DFT results

* ferroelectric orthorhombic zirconium dioxide: HSE06@PBE calculated largest energy gap near the Fermi level 5.887 eV, calculated electronic gap between occupied and empty levels 5.887 eV; vs observed: ZrO2 (phase not stated): band gap = 5.8 eV (gate oxide)
* AlGaN2 (space group P3m1), Zn substituting for Ga, 1 in 9: r2SCAN (remark: doubtful: the moment doesn't fit the electron count, so bands are partly filled on this k-mesh) calculated largest energy gap near the Fermi level 3.091 eV, calculated electronic gap between occupied and empty levels 0.000 eV
* Ga₃AlN₄ (space group Cmm2, #35), at a (110) biaxial strain of +1%: HSE06@PBE calculated largest energy gap near the Fermi level 3.654 eV, calculated electronic gap between occupied and empty levels 3.654 eV; vs observed: Al0.25Ga0.75N (alloy): optical gap = 4.2 eV (film, nanostructure, 10 K, approximate absorption edge, waveguide layer in GaN quantum dot heterostructure, photoluminescence excitation)
* CdZnSeTe (space group R3m, #160), Zn-site Ga (Ga_Zn), substitution level 1/7: PBE calculated largest energy gap near the Fermi level 0.857 eV, calculated electronic gap between occupied and empty levels 0.000 eV
* GaAlNP (space group P3m1, #156), neutral Al vacancy (V_Al) (next to 3 N), 36-atom supercell: r²SCAN0 calculated largest energy gap near the Fermi level 0.236 eV, calculated electronic gap between occupied and empty levels 0.000 eV
* SiGe (space group Cm, #8), neutral Ge-on-Si antisite defect (Ge_Si) (next to 3 Ge and 1 Si), 36-atom supercell: HSE06 calculated largest energy gap near the Fermi level 1.065 eV, calculated electronic gap between occupied and empty levels 1.065 eV; vs observed: Si0.5Ge0.5 (alloy, amorphous): optical gap = 1.43 eV (film, hydrogenated a-Si,Ge:H, about 50 at.% Ge, magnetron sputtered, Tauc plot)
* Al₃SbP₂ (space group Cc, #9), neutral Sb-on-Al antisite defect (Sb_Al) (site 1 of 3), 36-atom supercell: mBJ calculated largest energy gap near the Fermi level 0.754 eV, calculated electronic gap between occupied and empty levels 0.247 eV
* HfZrGeTiO₈ (space group I4̄, #82): PBE calculated largest energy gap near the Fermi level 3.199 eV, calculated electronic gap between occupied and empty levels 3.199 eV
* InSc₂AlN₄ (space group P4̄m2, #115), neutral Al vacancy (V_Al), 32-atom supercell: HSE06 (remark: doubtful: the k-mesh, or the interpolation on it, may be too coarse) calculated largest energy gap near the Fermi level 1.354 eV, net μ_spin per cell 0.500 μ_B, largest single-site spin moment (m_max) 0.079 μ_B
* rhombohedral aluminium carbide, neutral interstitial Al (Alᵢ), 28-atom supercell: r2SCAN calculated largest energy gap near the Fermi level 0.851 eV, calculated electronic gap between occupied and empty levels 0.000 eV; vs observed: undoped Al4C3 (R-3m): band gap = 3.0 eV (approximate value)
* MgCdTe₂ (space group P3m1, #156), Te-site Bi (Bi_Te) (next to 3 Cd and 1 Mg), substitution level 1/18: optB88-vdW (remark: doubtful: the moment doesn't fit the electron count, so bands are partly filled on this k-mesh) calculated largest energy gap near the Fermi level 0.862 eV, calculated electronic gap between occupied and empty levels 0.000 eV
* WMoS₂Se₂ (space group P6̄m2, #187), S-site As (As_S), substitution level 1/8: GFN1-xTB (tight binding) calculated largest energy gap near the Fermi level 0.350 eV, calculated electronic gap between occupied and empty levels 0.000 eV; vs observed: WMoS2Se2 (alloy, P63/mmc): optical gap = 1.74 eV (nanostructure, UV-Vis absorbance)
* Ca₆PBiCl₆ (space group P4/mmm, #123): HSE06@PBE calculated largest energy gap near the Fermi level 2.746 eV, calculated electronic gap between occupied and empty levels 2.746 eV
* Cd₂SSe (space group P3m1, #156), Se-site As (As_Se) (site 1 of 3), substitution level 1/9: r2SCAN (remark: doubtful: the moment doesn't fit the electron count, so bands are partly filled on this k-mesh) calculated largest energy gap near the Fermi level 0.654 eV, calculated electronic gap between occupied and empty levels 0.000 eV
* In₂AlN₃ (space group P3m1, #156): PBEsol calculated largest energy gap near the Fermi level 0.302 eV, calculated electronic gap between occupied and empty levels 0.302 eV
* HfZr₃O₈ (space group Pmm2, #25): LDA calculated largest energy gap near the Fermi level 4.081 eV, calculated electronic gap between occupied and empty levels 4.081 eV
* IGZO (InGaZnO₄) (space group R3m, #160), neutral O vacancy (V_O) (next to 3 In and 1 Zn), 28-atom supercell: HSE06@PBE calculated largest energy gap near the Fermi level 1.733 eV, calculated electronic gap between occupied and empty levels 1.733 eV; vs observed: undoped InGaZnO4 (R-3m): band gap = 3.5 eV (single crystal)
* Al2AsPO8 (space group I-4), Hg substituting for Al, 1 in 4: PBE+D3 calculated largest energy gap near the Fermi level 3.361 eV, calculated electronic gap between occupied and empty levels 0.000 eV
* tungsten(VI) oxide (WO₃) (space group P2₁/c, #14): vdW-DF-cx calculated largest energy gap near the Fermi level 1.503 eV, calculated electronic gap between occupied and empty levels 1.503 eV; vs observed: WO3 (phase not stated): band gap = 2.7 eV (indirect, approximate)
* LuBiAl2O6 (space group R3), Sn substituting for Bi, 1 in 4: HSE06@PBE (remark: doubtful) calculated largest energy gap near the Fermi level 1.574 eV
* Sn₂S₃Se (space group P3m1, #156): PBE0@PBE calculated largest energy gap near the Fermi level 2.000 eV, calculated electronic gap between occupied and empty levels 2.000 eV
* cadmium(II) chloride (CdCl₂) (space group R3̄m, #166): PBE calculated largest energy gap near the Fermi level 3.407 eV, calculated electronic gap between occupied and empty levels 3.407 eV; vs observed: band gap = 6.4 eV (single crystal, near-normal-incidence reflectance)
* Cs₂RbTaO₈ (space group I4̄2m, #121), O-site N (N_O) (7-fold site), substitution level 1/16: HSE06+D3(BJ) (remark: doubtful) calculated largest energy gap near the Fermi level 3.320 eV
* Zr₃GeO₈ (space group Cmmm, #65), neutral H interstitial (Hᵢ), 24-atom supercell: PBEsol calculated largest energy gap near the Fermi level 2.511 eV, calculated electronic gap between occupied and empty levels 0.000 eV
* Al2B3P5 (space group Cm), Hg substituting for B (site 3 of 3), 1 in 9: PBEsol calculated largest energy gap near the Fermi level 0.645 eV, calculated electronic gap between occupied and empty levels 0.000 eV
* Li₂ScInO₄ (space group I4̄m2, #119), Li-site Na (Na_Li) (site 1 of 2), substitution level 1/8: r2SCAN calculated largest energy gap near the Fermi level 3.575 eV, calculated electronic gap between occupied and empty levels 3.575 eV
* InAl₅Sb₆ (space group P2, #3), Al-site Zn (Zn_Al) (site 3 of 3), substitution level 1/10: PBE+D3(BJ) calculated largest energy gap near the Fermi level 1.051 eV, calculated electronic gap between occupied and empty levels 0.000 eV
* W₄S₇Se (space group P3m1, #156), S-site Bi (Bi_S) (site 7 of 7), substitution level 1/21: LDA calculated largest energy gap near the Fermi level 0.668 eV, calculated electronic gap between occupied and empty levels 0.000 eV
* Y₃In₂N₅ (space group R3̄m, #166): PBEsol calculated largest energy gap near the Fermi level 1.423 eV, calculated electronic gap between occupied and empty levels 1.423 eV
* SnSiO₄ (space group Cmmm, #65), Sn-site Sb (Sb_Sn), substitution level 1/4: PBEsol calculated largest energy gap near the Fermi level 1.178 eV, calculated electronic gap between occupied and empty levels 0.000 eV
* Hf3Ge3N8 (space group R3), neutral N vacancy (next to 1 Ge and 2 Hf), 28-atom cell: HSE06@PBE calculated largest energy gap near the Fermi level 1.477 eV, calculated electronic gap between occupied and empty levels 0.695 eV, net μ_spin per cell 1 μ_B, largest single-site spin moment (m_max) 0.201 μ_B
* In₂GaAlO₆ (space group R3, #146): PBE calculated largest energy gap near the Fermi level 2.074 eV, calculated electronic gap between occupied and empty levels 2.074 eV